Simulation summary

Within HSE06, the (110) surface of chalcopyrite AgInSe2 in I-42d (4.4 Å film) is found to have a computed E_g^dir of 2.789 eV. Measurements on bulk AgInSe2 (chalcopyrite, I-42d) find a band gap of 1.23 eV (200 K, optical absorption).
Ge1 Si2(100) surface in C2/m, no. 12 (H-capped slab of thickness 5.8 Å) was studied in HSE06, where its computed E_g^dir equals 2.253 eV.
Within HSEsol, ordered HgS0.5Se0.5(11-20) surface in P3m1, no. 156 (6.5 Å thin film) is found to have a computed E_g^dir of 1.891 eV.
Within HSE06@PBE, a two-dimensional crystal of β-magnesium chloride in P-3m1, no. 164 (N = 2 layers) is found to have a computed E_g^dir of 7.332 eV. In experiments on bulk MgCl2 (R-3m), the band gap is 9.2 eV.